Relaxed structures from a DFT study of interstitial As in BN (P63/mmc)

They can include metastable forms and reference structures, such as a clean host or a free molecule. Learned potentials proposed many of the starting structures, and made any amorphous part.

A periodic cell (AsB48N48, charge -2, net moment 1 μB), relaxed in DD-RSH-CAM with forces of up to 0.21 eV/Å left:
97
Lattice="3.7508 -6.4965 6.5286 -7.5016 0 6.5286 -5.001 -8.662 0" pbc="T T T"
N -3.716 -7.957 1.246
B -3.749 -5.047 1.398
B -1.251 -0.714 1.389
B -4.994 -7.204 1.47
N -2.497 -5.778 1.485
N -3.736 -3.605 1.526
N -2.493 -1.444 1.517
N 0.007 -1.436 1.477
B -1.244 -5.06 1.579
N -1.241 -3.609 1.586
B -2.49 -2.886 1.552
B 0.008 -2.876 1.591
As -5.004 -7.338 3.577
N 1.245 -5.066 4.848
B -3.759 -12.284 4.914
N -2.513 -11.558 4.893
N -0.002 -7.227 4.916
B -0.004 -5.786 4.919
B -4.998 -1.454 4.94
N -5.007 -11.573 5.013
B -2.53 -10.108 5.023
N -8.755 -9.394 5.004
N -1.263 -9.391 4.956
B -8.751 -7.939 5.031
B -1.264 -7.94 5.031
N -1.25 -5.063 5.013
B -6.257 -3.628 5.038
B -1.255 -3.623 5.025
N -5.005 -2.901 5.015
B -7.489 -10.11 5.099
B -3.811 -7.905 5.15
B -7.523 -5.788 5.137
B -3.752 -3.627 5.098
N -2.506 -2.901 5.051
B -5.008 -10.129 5.167
N -6.256 -9.417 5.236
N -3.76 -9.417 5.21
B -6.203 -7.908 5.154
N -7.538 -7.213 5.196
N -2.476 -7.216 5.21
B -2.491 -5.791 5.173
N -6.266 -5.056 5.227
N -3.748 -5.058 5.253
B -5.007 -5.79 5.398
N -5.008 -7.204 5.983
N -1.238 -12.23 7.747
B -4.997 -7.221 7.655
N -2.52 -14.451 7.75
B -3.742 -13.722 7.937
B -2.476 -11.54 7.947
N -3.733 -12.274 8.023
B -11.233 -9.378 7.952
B -9.993 -7.231 7.965
B -4.982 -11.546 8.133
N -9.995 -10.106 8.114
N -4.988 -10.107 8.149
N -2.483 -10.106 8.101
B -3.734 -9.369 8.106
B -1.238 -9.383 8.104
N -8.75 -7.944 8.122
N -6.257 -7.95 8.089
N -3.728 -7.947 8.075
B -7.485 -7.232 8.12
B -2.502 -7.229 8.131
B 0.007 -7.218 8.097
N -7.497 -5.775 8.14
N -4.997 -5.754 8.086
N 0.006 -5.774 8.073
N -6.238 -12.271 8.188
B -7.493 -11.546 8.227
N -7.497 -10.107 8.225
B -8.744 -9.383 8.156
B -6.244 -9.37 8.152
N -1.235 -7.941 8.162
N -2.495 -5.773 8.169
B -6.236 -5.052 8.152
B -3.759 -5.054 8.174
B -1.247 -5.056 8.154
N -6.249 -3.598 8.189
N -3.744 -3.603 8.237
B -4.994 -2.883 8.189
N -8.757 -13.724 11.328
N -5.003 -7.232 11.347
B -5.005 -5.787 11.348
B -7.506 -14.446 11.373
N -6.259 -13.721 11.419
B -8.766 -12.279 11.376
B -6.262 -12.278 11.417
N -7.512 -11.555 11.369
B -7.52 -10.109 11.404
B -5.01 -10.115 11.429
N -6.26 -9.392 11.389
N -3.754 -9.399 11.435
B -3.753 -7.954 11.367
B -6.257 -7.948 11.377
N -2.502 -7.232 11.377
N -5.013 -11.553 11.485
